DFT results

When cubic Ba<sub>2</sub>ZnMoO<sub>6</sub> [Fm-3m, no. 225] is calculated with PBE, the volume is 13.7 Å³/atom.
We ran PBE+D3(BJ) on trigonal Pt<sub>4</sub>SSe<sub>4</sub>Te<sub>3</sub> [P3m1, no. 156] (ε<sub>biax</sub> = -0.75% in the (0001) plane) and found that its volume is 20.8 Å³/atom.
When rhombohedral AlIn<sub>2</sub>GaO<sub>6</sub> [R3, no. 146] is calculated with PBE, the volume is 11.4 Å³/atom.
We ran PBEsol on tetragonal BaPd<sub>2</sub>CTe [P4mm, no. 99] and found that its volume is 20.6 Å³/atom.
When rhombohedral BiFeO<sub>3</sub> [R3m, no. 160] (at 8 gigapascals) is calculated with PET-OMat-S (machine-learned potential), the volume is 12.5 Å³/atom. Experimentally, BiFeO3 (R3c) at ambient pressure has a volume of 12.36 Å³/atom (296 K, diffraction).
We ran PET-OMat-S (machine-learned potential) on monoclinic ordered In<sub>0.5</sub>Ga<sub>0.5</sub>P [Cm, no. 8] (-0.75% uniaxial deformation along [100]) and found that its volume is 23.5 Å³/atom.
We ran PBE on cubic WVF<sub>6</sub>Cl<sub>2</sub> [Fm-3m, no. 225] and found that its volume is 14.3 Å³/atom.
We ran MEAM (force field) on orthorhombic CoFe [Cmmm, no. 65] (-1% uniaxial deformation along [001]) and found that its volume is 11.4 Å³/atom. Experiment gives unstrained CoFe (Pm-3m) a volume of 11.66 Å³/atom (diffraction).